Simulation summary

formula  symmetry  system  method  remark  mean atomic volume [Å3/atom]  lab value
ordered GaTe$_{0.25}$Se$_{0.75}$  Cm  -  SevenNet-0+D3(BJ) (machine-learned potential)  -  26.0  -
CdPb$_4$S$_4$Se  R3m  -  PET-OMAD-S (machine-learned potential)  -  25.0  -
La$_2$OsRhSi$_4$  Amm2  -  OFR2  -  18.8  -
CaZn$_2$O$_3$  Immm  at 10 GPa  optB88-vdW  -  11.0  -
Ta$_{12}$RhAuSb$_2$  Pmm2  +1.6% biaxial strain parallel to (001)  DFT (PBEsol)  -  17.9  -
ordered ZnS$_{0.5}$Se$_{0.5}$  R3m  -  DFT (r2SCAN)  -  21.1  -
C$_4$H$_{21}$NO$_6$  P2$_1$/m  at 2 GPa  CHGNet 0.3.0+D3(BJ) (machine-learned potential)  -  6.9  C4H21NO6 (P21/m) at ambient pressure: volume 8.27 Å³/atom (100 K, diffraction)
ScGeIO$_6$  P312  -  MS-B86bl  doubtful: the cell's symmetry or starting geometry may have kept it from a lower structure  13.5  -